PtS (space group P42/mmc) by DFT (PBEsol) => lattice constant a 3.473 Å, lattice constant c 6.066 Å, density 10.31 g/cm³, mean distance to the nearest neighbour 2.305 Å, shortest distance from Pt to its first shell of neighbours 2.305 Å, longest distance from Pt to its first shell of neighbours 2.305 Å [experiment: a = 3.469, c = 6.109 Å (tetragonal, B17), density 10.254 g/cm³ (cooperite, X-ray)]
zinc-blende CdTe (space group F-43m), +1% biaxial strain in the (001) plane by DFT (PBEsol) => volume 34.4 Å³ per atom [experiment: unstrained CdTe (F-43m): volume 34.01 Å³/atom (diffraction)]
LiNi3H4 (space group Pm-3m) by DFT (PBEsol) => longitudinal speed of sound in a polycrystal 6.606 km/s, transverse speed of sound in a polycrystal 3.507 km/s, elastic Debye temperature 638.3 K
β-silicon carbide, (001)-plane biaxial strain: +1% by DFT (PBEsol) => density 3.163 g/cm³, mean distance to the nearest neighbour 1.898 Å, shortest distance from Si to its first shell of neighbours 1.898 Å, longest distance from Si to its first shell of neighbours 1.898 Å, strain normal to the (001) plane -0.725 % [experiment: unstrained SiC (3C, F-43m): density 3.211 g/cm³]
ZnO (space group F-43m), -3% uniaxial strain along [111] by PBE0 => calculated smallest direct gap 3.063 eV [experiment: unstrained ZnO (zinc blende, F-43m): band gap 3.27 eV]
Cu₂AlInTe₄ (space group I-4) by DFT (PBEsol) => density 5.730 g/cm³, mean distance to the nearest neighbour 2.595 Å, lattice constant a 6.092 Å, lattice constant c 12.17 Å, mean distance from In to its 4 nearest neighbours 2.803 Å, mean distance from Al to its 4 nearest neighbours 2.648 Å
ZrO2 (space group P42/nmc), +3% biaxial strain in the (001) plane, other dimensions held by HSE06@PBE => calculated band gap 5.56 eV [experiment: unstrained ZrO2 (tetragonal, P42/nmc): band gap 5.8 eV]
Li2ZrN2 (space group P-3m1), -1.6% biaxial strain in the (0001) plane by DFT-LDA => volume 9.5 Å³ per atom
CsSnAs (space group P63mc) by GW (G0W0 from PBE) (remark: doubtful: the step to a band edge, which was taken from another method's bands, may not hold here) => calculated band gap 0.29 eV
ZrHg3 (space group Pm-3m) by PET-OMAD-S (machine-learned potential) => shear modulus (Hill average) 30.23 GPa, Young's modulus (Hill average) 82.56 GPa, elastic constant C11 128.0 GPa, elastic constant C12 89.36 GPa, elastic constant C44 40.85 GPa, Poisson's ratio (Hill average) 0.365
Hf₂ZrTaN₄ (space group I-4m2) by DFT (PBEsol) => elastic constant C33 666.2 GPa, elastic constant C44 113.5 GPa, Poisson's ratio (Hill average) 0.268, longitudinal speed of sound in a polycrystal 6.384 km/s, transverse speed of sound in a polycrystal 3.594 km/s, elastic Debye temperature 531.5 K
defect chalcopyrite HgGa2Te4 (space group I-4) by PET-OMAD-S (machine-learned potential) => elastic constant C44 25.37 GPa, Poisson's ratio (Hill average) 0.253, longitudinal speed of sound in a polycrystal 2.838 km/s, transverse speed of sound in a polycrystal 1.631 km/s, elastic Debye temperature 171.3 K
CsK3H4 (space group Pm-3m) by DFT-LDA => mean electron mass 0.48 electron masses
CdAs₂O₆ (cadmium metaarsenate) (space group P-31m), uniaxial strain ∥ [0001]: +2.25% by HSE06@PBE => calculated band gap 3.86 eV
cubic magnesium stannide by DFT (PBEsol) => bulk modulus 44 GPa [experiment: bulk modulus 41.66 GPa (298 K, adiabatic)]
HfTa₂C₃ (space group I4/mmm) by SevenNet-l3i5 (machine-learned potential) => energy of formation -0.78 eV per atom